GaAl2AsSb2 [P3m1, #156] | DFT (LDA) | ΔH_f: -0.25 eV per atom
HgBe5Te6 [Cm, #8] | DFT-r2SCAN | ΔH_f: -0.39 eV per atom
In3PAs2 [P3m1, #156] | DFT-PBEsol | ΔH_f: -0.19 eV per atom
NbReS2Se2 [P3m1, #156] | rev-vdW-DF2 | ΔH_f: -0.66 eV per atom
NaNbO3 [R3c] | MACE-MPA-0+D3(BJ) (machine-learned potential) | ΔH_f: -2.62 eV per atom; vs observed: NaNbO3 (orthorhombic perovskite, Pbcm): formation enthalpy -1299 kJ/mol (powder, 298 K, oxide melt solution calorimetry with thermochemical cycle)
BaBi2Pb [P4/mmm] | DFT-PBEsol | ΔH_f: -0.51 eV per atom
MgScAlO4 [R3m, #160] | DFT-PBEsol | ΔH_f: -2.92 eV per atom
Sr2HfSnO6 [C2/m, #12] | LAK (remark: doubtful: it includes the strain energy of another functional's geometry) | ΔH_f: -3.19 eV per atom
HgCdSe2 [P3m1, #156] | DFT-PBEsol | ΔH_f: -0.39 eV per atom
Co2GeSi [P21, #4] | r2SCAN+rVV10 | ΔH_f: -0.27 eV per atom
SnSi4Ge5 [I-4m2, #119] | DFT-PBEsol (remark: doubtful: it includes the strain energy of another functional's geometry) | ΔH_f: 0.05 eV per atom
WAg [Cmmm] | DFT-PBEsol | ΔH_f: 0.64 eV per atom